| Crystal | Symmetry | System | observed | Method | Remark | net magnetic moment μ [Bohr magnetons per atom] |
|---|---|---|---|---|---|---|
| TiCo | Pm-3m, No. 221 | at 8 GPa | - | WC | doubtful | 0.29 |
| MnFeCo2Ni4 | Pmm2, No. 25 | under biaxial strain of +0.5% in the (010) plane | - | GGA-PBE | - | 1.45 |
| Fe2Pd | I4/mmm, No. 139 | - | - | PW91 | - | 1.90 |
| Li5NiSi2O8 | C2 | - | - | r²SCAN | - | 0.19 |
| Mn2Te3 | R-3c, No. 167 | under biaxial strain of -0.8% in the (0001) plane | - | WC | - | 0.00 |
| pyrophanite (manganese metatitanate) | - | - | - | HSE | - | 0.00 |
| CuAl2-type chromium diantimonide | I4/mcm, No. 140 | in the ferromagnetic phase | CrSb2 (I4/mcm): saturation moment per atom 0.4 μB (saturation moment) | MS2 | - | 0.83 |
| TaReS2Se2 | P3m1, No. 156 | - | - | GGA-PBEsol | - | 0.00 |